Y3ON (space group C2/m), spin-orbit: if heavy; isotropic Eliashberg theory in r2SCAN; superconducting temperature by isotropic Eliashberg theory in r2SCAN, with any correction for spin-orbit coupling 0.3 K
Sc4Se3S2 (space group C2/m), (31-2) slab; r2SCAN+rVV10; work function 3.56 eV
Cd2Ge2As3P (space group C2), (30-1) slab; r2SCAN+rVV10; surface energy 0.76 J/m²
YThO2N (space group Ibca); r²SCAN; volume 16.6 Å³ per atom
HfO2 (space group P42/nmc); GGA-PBEsol; density 10.64 g/cm³; energy above competing phases 45 meV/atom; vs measured: HfO2 (tetragonal, P42/nmc): density 10010 kg/m³
PtO2 (space group R-3m), (0001) slab; r2SCAN+D4; ionization energy 7.18 eV
NaBiW2O8 (space group I-4); r²SCAN; theoretical band gap 3.44 eV; vs measured: NaBiW2O8 (alloy, I41/a): band gap 3.5 eV (300 K, optical transmission)
ScSbO4 (space group Cmmm), temperature: 300; GGA-PBEsol; lattice thermal conductivity along c at 300 K by the Boltzmann equation in PBEsol 43.82 W/(m K)